According to DFT-r2SCAN, B2 Os1 W1 (Amm2) has an RMS Fermi velocity vF,rms of 5.62 10⁵ m/s, a ħω_p,a of 7.62 eV, a plasma frequency along the b axis of 4.69 eV and a c-axis plasma frequency of 6.38 eV.
At the DFT-r2SCAN level, α-MnSe shows a modulus of elasticity in shear of 41 GPa and an elastic modulus of 103 GPa.
According to DFT-r2SCAN, ZrFeSi (Pnma) has an absorption length at 30.4 nm (TDDFT) of 11.0 nm, an absorption length at 58.4 nm (TDDFT) of 24.6 nm, a TDDFT reflectance at 30.4 nm of 2.03 % and a TDDFT reflectance at 58.4 nm of 9.7 %.
At the DFT-r2SCAN level, Al3 Sc4 Zn1 (R-3m) shows a mass density of 3.56 g/cm^3, an energy above the lowest-energy combination of other phases of 0 meV per atom, a cohesive energy per atom of 4.01 eV atom⁻¹ and a DOS at EF of 0.43 per eV per atom.
At the a thermal average over PBEsol's bands (fitted to HSE06's) level, ordered In0.5Al0.5N (Pmc2_1) shows a conduction-band conductivity mass m*σ based on HSE06 band energies of 0.229 m_0.
Measurements on Ti2CS (P63/mmc) find a volume of 12.49 Å³/atom (diffraction). At the DFT-r2SCAN level, Ti2CS (P63/mmc) shows a volume of 12.5 A^3/atom.
At the the Bethe-Salpeter equation (on r²SCAN's bands) level, Na5Tm4Si4O16F (I-4) shows a Bethe-Salpeter binding energy Eb of the first singlet exciton of 0.798 eV, an oscillator strength of the first bright exciton along its strongest polarization direction of 0.66 per nm³, a total oscillator strength of the first bright excitonic transition of 0.22 per nm³, an E(first non-dark singlet) − E(S1) of 56 meV and a splitting between the lowest singlet and the lowest bright exciton of 56 meV.
At the DFT-r2SCAN level, Hf2ZrN (Immm) shows a volume of 17.7 A^3/atom.
At the PBEsol+U level, O24 Ti1 V15 (P1) (remark: without LO-TO splitting) shows a highest-frequency Γ mode without LO–TO splitting of 651 cm-1.
At the DFT-HSE06 level, GaAl2P3 (Cc) shows a κL along a at 300 K (HSE06, BTE) of 41.30 W m⁻¹ K⁻¹, a κL along b at 300 K (BTE, HSE06) of 36.27 W m⁻¹ K⁻¹, a BTE-predicted c-direction phonon thermal conductivity κph at 300 K in HSE06 of 41.47 W m⁻¹ K⁻¹, a mean free path above which phonons carry half of the heat at 300 K (Boltzmann transport, HSE06) of 440.7 nm, a HSE06-BTE average κ_lat at 300 K with no isotope scattering of 40.80 W m⁻¹ K⁻¹ and a 4-phonon to total scattering rate ratio τ_4ph⁻¹/τ_tot⁻¹ for heat-carrying modes at 300 K (HSE06) of 5.1 %.
According to r²SCAN+rVV10, from the Fermi surface, Ni1 Sn1 Zn1 (F-43m) has a ⟨ωp⟩ of 8.10 eV.
At the DFT-r2SCAN level, half-Heusler MgPdSb(331) surface shows a surface energy of 0.96 J/m2.
According to r²SCAN+rVV10, Te3 Ti1 (P2_1/m) has a volume of 27.4 A^3/atom.
At the DFT-r2SCAN level, the (110) surface plane of dysprosium gallium garnet (Dy3Ga5O12) (remark: 4f levels left out) shows an ionization potential (IP) of 6.05 eV.
According to DFT-r2SCAN, Al5 As3 Se3 (Cm) has a magnetic moment per atom of 0.00 Bohr magnetons per atom.
At the HSE06 with independent particles, at long wavelengths level, Cu1 Ge1 In1 Se4 (I-4) (wavelength: 228) shows a long-wavelength refractive index (HSE06-IPA) of 2.70 and a long-wavelength birefringence in the independent-particle approximation with HSE06 bands of 0.035.
According to DFT-r2SCAN, ordered MgGeAs1.5P0.5 (C2) has a lattice contribution to the thermal conductivity at 300 K, maximized over direction (Boltzmann equation, r2SCAN functional) of 15.39 W m⁻¹ K⁻¹, a lattice contribution to the thermal conductivity at 300 K (directional average, single isotope per element, r2SCAN + BTE) of 14.57 W m⁻¹ K⁻¹, a Γ_4ph/Γ_total of heat-carrying phonons at 300 K (r2SCAN, BTE) of 7.5 %, a mean free path above which phonons carry half of the heat at 300 K (Boltzmann transport, r²SCAN) of 179.6 nm, a phononic thermal conductivity κph parallel to the crystallographic a axis at 300 K from the BTE at the r2SCAN level of 15.18 W m⁻¹ K⁻¹ and a lattice thermal conductivity along the b axis at 300 K (BTE, r2SCAN) of 13.92 W m⁻¹ K⁻¹.
At the DFT-HSE06 level, Sr2Al2O5 (Pbca) shows a volume of 13.7 A^3/atom.
According to an independent-particle absorption spectrum (r²SCAN+U), O7 V4 (P-1) has a theoretical maximum solar cell efficiency for a film 100 nm thick of 3.3 %.
According to r²SCAN+U, Fe2 Mo6 O24 Rb2 Ti1 (P-1) has a compression modulus of 29 GPa.
According to DFT-HSE06, La3 O12 Sc4 Y1 (Pm) has a computed energy band gap of 5.96 eV.
At the DFT-r2SCAN level, Bi1 In2 O5(001) surface (C2/c) shows a surface energy of 0.72 J/m2.
According to G₀W₀@r²SCAN (with r²SCAN's spin-orbit coupling added), Al1 Na1 Te2 (I4/mcm) has a computed min. direct gap (G0W0, incl. SOC) of 2.68 eV and a computed G0W0+SOC direct–fundamental gap difference of 0.12 eV.
At the DFT-HSE06 level, Mg3 O6 Te1 (R-3) shows an optical birefringence at a wavelength of 193 nm based on the HSE06 electronic structure of 0.018 and a HSE06 refractive index at 193 nm of 2.08.